compound	space group	system	method	result	experiment
CoAs$_2$	P2$_1$/c, No. 14	-	r²SCAN	volumetric mass density 7.54 g/cm3; formation energy with respect to competing phases -24 meV per atom; cohesive energy 3.77 eV/atom	density 7.2 g/cm³
KTaSe$_2$	P6$_3$/mmc, No. 194	temperature: 300	Boltzmann equation in PET-MAD, on a structure that the potential relaxed and DFT didn't	mean lattice thermal conductivity κ$_L$ at 300 K (BTE, machine learning potential) 6.54 W/m·K; highest principal lattice thermal conductivity at 300 K from the Peierls–Boltzmann equation with a machine-learned force field 8.45 W/m·K; lattice thermal conductivity along the least conductive direction at 300 K (BTE, machine-learned potential) 2.72 W/m·K; ratio of largest to smallest principal lattice thermal conductivity at 300 K from the phonon Boltzmann equation with a machine-learnt potential 3.11; average lattice thermal conductivity without isotope scattering at 300 K from the Boltzmann transport equation with a machine-learned interatomic potential 6.66 W/m·K; mean relative phonon linewidth at 300 K (BTE, machine-learning potential) 0.90 %	-
YAg$_2$Zn$_2$V$_3$O$_{12}$	I4$_1$/acd, No. 142	(101) slab	r²SCAN	surface energy 0.84 J m⁻²	-
CoNiGa$_8$	P4/mmm, No. 123	-	r²SCAN	G 17 GPa; Young's modulus (Y) 47 GPa	-
ordered Mg$_{0.5}$Zn$_{0.5}$GeAs$_2$	I-4, No. 82	-	HSE	calculated smallest direct band-gap energy E$_g$,dir 1.15 eV	-
BaTiSi$_2$O$_7$	P4bm, No. 100	-	r²SCAN	mean atomic volume 14.0 Å³ per atom	BaTiSi2O7 (P-1): volume 13.37 Å³/atom (295 K, diffraction)
Sb$_5$Se$_8$	F-43m, No. 216	-	Meep, on r2SCAN+rVV10	image contrast of the mask's dense lines 92.6 %; mask's best-focus shift between two pitches 13.6 nm	-
Cd2AsI	Pmn21	-	r2SCAN+rVV10	B$_0$ 21 GPa	-
orthorhombic BeSiN2	Pna21	-	r²SCAN	TDDFT reflectance at 58.4 nm 41.9 %; TDDFT reflectance at 30.4 nm 1.21 %; TDDFT absorption depth at 58.4 nm 5.8 nm; TDDFT absorption depth at 30.4 nm 27.3 nm	-
K$_2$FeO$_4$	Pnma, No. 62	-	HSE	calculated smallest direct band-gap energy E$_g$,dir 3.62 eV; volumetric mass density 2.78 g/cm3; formation energy with respect to competing phases 116 meV per atom	density 2.829 g/cm³
MoNiB	Pnma, No. 62	-	r²SCAN	B$_0$ 310 GPa	-
TiNiZn2	Fm-3m	-	r²SCAN	total magnetic moment per atom 0.00 μB per atom	-
TiAl$_5$	P6$_3$22, No. 182	-	r²SCAN	mean atomic volume 16.0 Å³ per atom	-
Co$_3$BeSi$_4$	P4/mmm, No. 123	-	GGA-PBEsol	mean atomic volume 11.3 Å³ per atom	-
Hg2In4Sn3	I4/mmm	-	r²SCAN	formation energy 0.10 eV/atom	-
CuAu$_2$TaTe$_4$	P3$_1$, No. 144	-	phonons at Γ and the response to a field (r2SCAN)	ε$_s$ (AMSET input) 9.7; effective polar-optical-phonon (POP) energy 11 meV	-